* Mg₇Si₄O₁₄(OH)₂ (space group C2, #5): HSEsol cell length a 10.131 angstrom, lattice parameter b 11.525 angstrom, c 5.632 angstrom, lattice parameter β 126.48 deg
* Na₂ZnGe₂Se₆ (space group I4/mcm, #140): GGA-PBE cell length a 7.993 angstrom, c 19.084 angstrom [experiment: a = 7.757, c = 18.734 Å (293 K, diffraction)]
* Cs₃Sb₂Br₉ (space group P3̄m1, #164): optB86b-vdW cell length a 7.837 angstrom, c 9.689 angstrom [experiment: a = 7.902, c = 9.712 Å (layered vacancy-ordered perovskite, 300 K, powder XRD)]
* Ba3InS4Cl (space group I4/mcm): BLYP cell length a 8.644 angstrom, c 14.812 angstrom [experiment: a = 8.361, c = 14.381 Å (296 K, diffraction)]
* 1T-GeI₂: HSE06 cell length a 4.275 angstrom, c 7.538 angstrom [experiment: a = 4.251, c = 6.828 Å (X-ray powder diffraction)]
* zircon-type YAsO4 (space group I41/amd): BLYP cell length a 7.204 angstrom, c 6.405 angstrom [experiment: a = 7.039, c = 6.272 Å (chernovite, single crystal)]
* NdFeO3 (space group Pnma): optB86b-vdW cell length a 5.641 angstrom, lattice parameter b 7.742 angstrom, c 5.426 angstrom [experiment: a = 5.59, b = 7.76, c = 5.45 Å (orthorhombic perovskite, 300 K, Pnma setting, neutron powder diffraction, on the paper's own axes)]
* θ-Fe₄Al₁₃ (space group C2/m, #12): r²SCAN cell length a 15.308 angstrom, lattice parameter b 7.995 angstrom, c 12.310 angstrom, lattice parameter β 107.77 deg [experiment: a = 15.495, b = 8.084, c = 12.491 Å (monoclinic, powder XRD, on the paper's own axes)]